{"formula": "ordered Mg₀.₅Zn₀.₅S", "sg": "P-4m2, no. 115", "xc": "r²SCAN+rVV10", "formation energy per atom [eV/atom]": -1.3}
{"formula": "AgHCl2", "sg": "R3m", "xc": "r²SCAN+rVV10", "formation energy per atom [eV/atom]": -0.6}
{"formula": "Be4Si3P2Se3", "sg": "P-4m2", "xc": "DFT-r2SCAN", "formation energy per atom [eV/atom]": -0.6}
{"formula": "AgGaAlP₅", "sg": "I-4, no. 82", "xc": "DFT-r2SCAN", "formation energy per atom [eV/atom]": -0.3}
{"formula": "NaLi4F5", "sg": "Immm", "xc": "DFT-r2SCAN", "formation energy per atom [eV/atom]": -3.1}
{"formula": "Ge₂Sb₂Te₃", "sg": "R-3m, no. 166", "xc": "r²SCAN+rVV10", "formation energy per atom [eV/atom]": 0.0}
{"formula": "Ag₂PdO₃", "sg": "C2/m, no. 12", "xc": "DFT-r2SCAN", "formation energy per atom [eV/atom]": -0.3}
{"formula": "Ba3SbN", "sg": "P63/mmc", "xc": "DFT-r2SCAN", "formation energy per atom [eV/atom]": -1.1}
{"formula": "zinc selenide", "sg": "Fm-3m, no. 225", "xc": "DFT-r2SCAN", "formation energy per atom [eV/atom]": -0.5, "observed": "ZnSe (F-43m): formation enthalpy = -160 kJ/mol (298 K, thermochemical tables)"}
{"formula": "CaPtAuRhO₆", "sg": "P2/m, no. 10", "xc": "DFT-r2SCAN", "formation energy per atom [eV/atom]": -1.2}
{"formula": "YHfONS", "sg": "P3m1, no. 156", "xc": "DFT-r2SCAN", "formation energy per atom [eV/atom]": -2.7}
{"formula": "Pr₂Co₂Al", "sg": "C2/c, no. 15", "xc": "DFT-r2SCAN", "formation energy per atom [eV/atom]": -0.1}
{"formula": "Y4CoAl3W4O24", "sg": "P1", "xc": "r²SCAN+rVV10", "formation energy per atom [eV/atom]": -3.0}
{"formula": "Ga₇AsN₈", "sg": "Cmc2₁, no. 36", "xc": "r²SCAN+rVV10", "formation energy per atom [eV/atom]": -0.6}
{"formula": "Bi₄MnS₇", "sg": "P-3m1, no. 164", "xc": "r²SCAN+rVV10", "formation energy per atom [eV/atom]": -0.5}
{"formula": "Rb₃LaMo₂O₈", "sg": "P2₁, no. 4", "xc": "r²SCAN+U", "formation energy per atom [eV/atom]": -2.3}